Compound, Space group, System, Theory, net spin moment [Bohr magnetons per atom], measured
ZrMnPt2, P4/mmm, -, WC, 0.71, -
Ni9ZnBi2, P4/mmm, -, HSE, 0.26, -
Ni2CoCuIn2, P3m1, -1.5% biaxial strain in the (0001) plane, GGA-PBEsol, 0.12, -
gallium ferrite, P63/mmc, -, HSE, 1.00, "FeGaO3 (orthorhombic Pc2_1n, Pna21): saturation moment per atom 0.09 μB (ceramic, 5 K, vibrating sample magnetometry)"
Hf2Fe2In, P4/mbm, -, PBEsol+SOC, 0.50, -
CrRuP, Pnma, at 2.5 GPa, HSE, 0.00, -
MgNiSn2O6, R3, spins alternating (0001) planes, r2SCAN50, 0.00, -
CoNiCu3, Imm2, at 10 GPa, OFR2, 0.39, -
MnRhCoGe, F-43m, -, DFT-LDA, 1.24, "saturation moment per atom 1.225 μB (LiMgPdSn-type (Y-type) cubic Heusler, 5 K, vibrating sample magnetometry up to 50 kOe)"
V4CdO10, C2/m, -, PBE+U, 0.13, -
Na2ScTiO4, P2/m, on the lattice of Na2ScCrO4, r²SCAN, 0.12, -
BaFeS2O8, P-3m1, +0.75% uniaxial strain along [0001], HSE, 0.33, -
Pd3Ni13, P-6m2, at 10 GPa, HSE, 0.79, -
CrGaB2O6, R-3, +0.75% uniaxial strain along [0001], HSE, 0.30, -
Fe3Ni5, P4/mmm, -, GGA-PBEsol, 1.34, -
Fe2MnPd, Fm-3m, at 10 GPa, DFT-LDA, 1.34, -